Simulation summary

compound & space group & case & theory & remark & result & lab value \\
\hline
ordered Ta$_{0.5}$Nb$_{0.5}$B$_2$ & P6/mmm & 1/1 superlattice & HSE06 & - & cell volume per atom 9.1 A^3/atom & - \\
TaIrRhZn & I-4m2 & - & r2SCAN & - & cell volume per atom 14.7 A^3/atom & - \\
PbSnCo$_2$Mn$_2$Zr$_2$ & P-4m2 & 1/1 superlattice & TM & not the ground state & average DOS within approximately ±0.4 eV of the Fermi level 0.971 states/eV per atom; spin polarization near the Fermi level -57.27 %; largest atomic spin magnetic moment 3.067 μ_B & - \\
CsAlAsH & P3m1 & - & PBEsol & - & θ$_D$ from elastic constants 260.5 K & - \\
CrTiLiNaSe$_4$ & P2 & 2/2 superlattice & LDA & doubtful & average DOS within approximately ±0.4 eV of the Fermi level 0.527 states/eV per atom & - \\
MoNi & Pmma & - & PBEsol & - & formation enthalpy -0.05 eV per atom & - \\
linzhiite (iron disilicide) & - & - & SCAN & - & theoretical band gap 0.00 eV & FeSi2 (β, Cmce): band gap 0.85 eV (direct, approximate) \\
Li2Au2SeS & C2/m & 2 + 2 superlattice & HSE06 & - & theoretical band gap 1.81 eV & - \\
Al$_2$Y$_3$Mg & P4/mmm & - & PBEsol & - & cell volume per atom 23.9 A^3/atom & - \\
LaAuAlGa2 & Imm2 & - & PBEsol & - & formation enthalpy -0.71 eV per atom & - \\
CaIrO3 & Cmcm & - & HSE06 & - & average DOS within approximately ±0.4 eV of the Fermi level 0.129 states/eV per atom; largest atomic spin magnetic moment 0.552 μ_B & - \\
ZnBa$_2$ & I4/mmm & - & r2SCAN+D4 & - & theoretical band gap 0.00 eV & - \\
Cu$_5$RhMo$_2$ & Amm2 & - & r2SCAN & - & lattice parameter along the a axis 4.248 Å; cell parameter along the b axis 5.306 Å; c 9.180 Å; crystallographic density D$_x$ 9.831 g/cm3; mean nearest-neighbour distance 2.546 Å; avg. distance from Mo to its 12 NNs 2.644 Å & - \\
Sc2AsSb & R-3m & - & HSE06 & - & average DOS within approximately ±0.4 eV of the Fermi level 0.126 states/eV per atom & - \\
Mg$_2$GeSiN$_4$ & I-4 & - & r2SCAN & - & theoretical band gap 4.03 eV & - \\
La2ScGaC & P4/mmm & - & RPA@r2SCAN & doubtful: it includes the strain energy of another functional's geometry & formation enthalpy -0.35 eV per atom & - \\
Zn$_4$HgCdSe$_2$Te$_4$ & C222 & 1/1 superlattice & PET-OMat-S (machine-learned potential) & - & cell volume per atom 26.6 A^3/atom & - \\
Bi$_2$AgPdBa & P4/nmm & - & PBEsol & - & theoretical band gap 0.00 eV & - \\
RhSbS & P2$_1$3 & - & rSCAN & doubtful: it includes the strain energy of another functional's geometry & formation enthalpy -0.66 eV per atom & - \\
Pt$_2$Pd$_2$SiGe & P3m1 & 1/1 superlattice & PET-OMat-S (machine-learned potential) & - & θ$_D$ from elastic constants 275.6 K & - \\
Na2NbCl2Br4 & C2/m & - & MVS & - & average DOS within approximately ±0.4 eV of the Fermi level 0.815 states/eV per atom & - \\
AlMgZn$_2$Y$_4$ & P4/mmm & 2/2 superlattice & PET-OMAD-S (machine-learned potential) & - & cell volume per atom 23.2 A^3/atom & - \\
Cu$_5$Ti & Cmmm & - & PBEsol & - & cell volume per atom 12.2 A^3/atom & - \\
In$_2$Au & P6$_3$/mmc & - & r2SCAN & - & cell volume per atom 23.4 A^3/atom & In2Au (Fm-3m): volume 22.91 Å³/atom (diffraction) \\